Calculated properties

Calculations on D03 triiron aluminide with revTPSS yield a m_spin(Fe) of 2.39 μ_B. In the lab, Fe3Al (Fm-3m) shows an ordered moment of 2.14 μB (ordered bcc, for Fe, Fe site with eight Fe neighbours).

Calculations on CdCl2-type iron(II) chloride with BEEF-vdW yield a m_spin(Fe) of 3.53 μ_B. In experiments on it, the ordered moment is 4.4 μB (hexagonal, for Fe, neutron diffraction).

Calculations on jamesonite (FePb₄Sb₆S₁₄) with AM05 yield a m_spin(Fe) of 0.00 μ_B.

Calculations on tetragonal Fe2B (I4/mcm) with RPBE yield a m_spin(Fe) of 2.02 μ_B. In experiments on Fe2B (I4/mcm), the ordered moment is 1.9 μB (tetragonal CuAl2-type, for Fe).

Calculations on rhombohedral BFO (No. 161) with HSEsol yield a m_spin(Fe) of 3.90 μ_B. Experiment gives it an ordered moment of 3.8 μB (for Fe, approximate).

Calculations on beta-FeB (Pnma) with revPBE+D3 yield a m_spin(Fe) of 1.17 μ_B. When it is measured, the ordered moment is 1.1 μB (for Fe, 4 K, magnetisation).

Calculations on schafarzikite (FeSb₂O₄) with PBE+D3 (remark: D3 may have made this false) yield a m_spin(Fe) of 3.36 μ_B. In experiments on it, the ordered moment is 3.8 μB (for Fe, 4.2 K).

Calculations on chalcopyrite copper iron sulfide with DFT-HSE06 yield a m_spin(Fe) of 3.70 μ_B. As measured, it has an ordered moment of 3.85 μB (for Fe).

Calculations on γ′-Fe4N (Pm-3m) with optB88-vdW yield a m_spin(Fe) of 2.95 μ_B. As measured, it has an ordered moment of 2.01 μB (γ', for Fe, Fe(II) face-centre site, neutron or hyperfine field).

With r2SCAN+rVV10, we obtain for MnFe₂Si (No. 225) a m_spin(Fe) of 0.87 μ_B and a m_spin(Mn) of 2.74 μ_B. Measurements on it find an ordered moment of 2.3 μB (L2_1 full Heusler, for Mn, neutron diffraction).

With PBE+D3, we obtain for FeSi2 (Cmce) a m_spin(Fe) of 0.00 μ_B.

With HSE06+D3, we obtain for orthorhombic FeLuO₃ (No. 62) a m_spin(Fe) of 3.96 μ_B. In the lab, FeLuO3 (P63cm) shows an ordered moment of 2.84 μB (for Fe, 6 K, neutron diffraction).